rhombohedral LaRbS2 (R-3m), (0001) in-plane biaxial strain of +1%; PET-OMat-S (machine-learned potential); volume: 31.5 Å³/atom; vs experiment: unstrained LaRbS2 (R-3m): volume = 30.54 Å³/atom (293 K, diffraction)
cubic aluminum antimonide (AlSb) (Pa-3); MACE-MPA-0 (machine-learned potential); volume: 27.8 Å³/atom; vs experiment: AlSb (F-43m): volume = 28.86 Å³/atom (diffraction)
orthorhombic InB3N4 (Pmm2); rev-vdW-DF2; volume: 11.4 Å³/atom
tetragonal Pb2SnCGe2 (I-4m2); DFT (r2SCAN); volume: 26.3 Å³/atom
rhombohedral BiScO3 (R32); DFT-PBEsol; volume: 13.8 Å³/atom; vs experiment: BiScO3 (C2): volume = 13.73 Å³/atom (diffraction)
bismite (bismuth oxide), (010) in-plane biaxial strain of +3%; DFT (r2SCAN); volume: 17.1 Å³/atom; vs experiment: unstrained Bi2O3 (P21/c): volume = 16.47 Å³/atom (diffraction)
monoclinic GeC2O6 (C2); vdW-DF-cx; volume: 9.0 Å³/atom
orthorhombic ScB2P3 (Cmcm); DFT (LDA); volume: 13.5 Å³/atom
orthorhombic silica (SiO2) (Ima2); Tersoff (force field); volume: 18.8 Å³/atom; vs experiment: SiO2 (P3221): volume = 12.56 Å³/atom (diffraction)
trigonal CuScTe2 (P3m1), ε_[11-20] = -2%, uniaxial; DFT-PBE; volume: 26.2 Å³/atom
trigonal C5Si7 (P3m1); PET-MAD-S 1.6 (machine-learned potential); volume: 11.6 Å³/atom
hexagonal TlZnGd (P63/mmc); DFT-PBEsol; volume: 22.6 Å³/atom
rhombohedral Co2La3 (R-3); DFT-PBEsol; volume: 23.0 Å³/atom
tetragonal titanium orthosilicate (TiSiO4) (I41md), (100) in-plane biaxial strain of -0.75%; DFT-PBE; volume: 9.2 Å³/atom
rhombohedral AlInO3 (R3); DFT-PBEsol; volume: 10.9 Å³/atom
B2 cobalt aluminide (Pm-3m), at a pressure of 5 GPa; DFT (r2SCAN); volume: 11.0 Å³/atom
monoclinic Re2W2Se7Te (Pm); optB88-vdW; volume: 22.0 Å³/atom
tetragonal Hg2CdMg2Te5 (I-4m2), (110) in-plane biaxial strain of +1.5%; PET-MAD-S 1.6 (machine-learned potential); volume: 35.0 Å³/atom
trigonal ordered Cd0.25Zn0.75O (P3m1); PW91; volume: 13.2 Å³/atom
rhombohedral NiRu (R-3m); DFT (r2SCAN); volume: 12.2 Å³/atom
thortveitite (scandium disilicate), (001) in-plane biaxial strain of -1%; PET-OMAD-S (machine-learned potential); volume: 11.4 Å³/atom; vs experiment: unstrained Sc2Si2O7 (C2/m): volume = 11.47 Å³/atom (diffraction)
RhCo (R-3m), +0.8% uniaxial strain along [0001]; DFT-PBEsol; volume: 12.3 Å³/atom
tetragonal Al2Ga (I4/mmm); DFT-PBE; volume: 17.0 Å³/atom
rhombohedral InTiO3 (R3c); DFT-PBEsol; volume: 11.3 Å³/atom